First-principles data

Crystal; Space group; Theory; Bulk modulus [GPa]; observed
delafossite AgCrO2; -; r2SCAN; 160; -
rhombohedral Li5AgB6C6; R-3m, No. 166; r2SCAN; 163; -
monoclinic CsTlCdTe2Se; Cc, No. 9; r²SCAN+rVV10; 24; -
trigonal LaSnSbO6; P312, No. 149; r2SCAN; 140; -
LiGe3N4; Imm2; r²SCAN+rVV10; 120; -
tetragonal CsFeO2; I-42d, No. 122; r²SCAN+U; 62; -
BeSnP2; P-4m2; r2SCAN; 80; -
kesterite Ag2CdSnS4; -; r²SCAN+rVV10; 60; -
Ca2CuZn2P3; P63/mmc; r2SCAN; 77; -
tetragonal MnNiAl2; P4/mmm, No. 123; r2SCAN; 117; -
orthorhombic AgNiVO4; Pnma, No. 62; r²SCAN+U; 120; -
orthorhombic In2ZrS4; Imma, No. 74; r2SCAN; 47; -
orthorhombic HfZrAl5Si; Imm2, No. 44; r2SCAN; 113; -
hexagonal VMoC2; P6_3/mmc, No. 194; r2SCAN; 330; -
monoclinic HgZn3Sb8; P2_1, No. 4; r2SCAN; 43; -
monoclinic CsGeH3; P2_1/m, No. 11; r²SCAN+rVV10; 12; -
Ba2TbInSe5; Cmc21; r²SCAN+rVV10; 41; -
tetragonal Cs4Cd2GeSiTe8; P-42m, No. 111; r²SCAN+rVV10; 20; -
goethite (FeO(OH)); Pnma, No. 62; r²SCAN+rVV10; 125; bulk modulus 111 GPa (compression to 24.5 GPa at room temperature)
wolframite-type MgWO4; P2/c; r²SCAN+U; 150; bulk modulus 160 GPa (wolframite, powder, high-pressure x-ray diffraction)
triclinic CaTi4O8; P-1, No. 2; r²SCAN+U; 90; -
orthorhombic Nb2Zn3Al3; Pmmm, No. 47; PBEsol; 136; -
(SF3)(BF4); P63mc; r²SCAN+D3; 12; -
AgCu2PSe4; I-4; r2SCAN; 65; -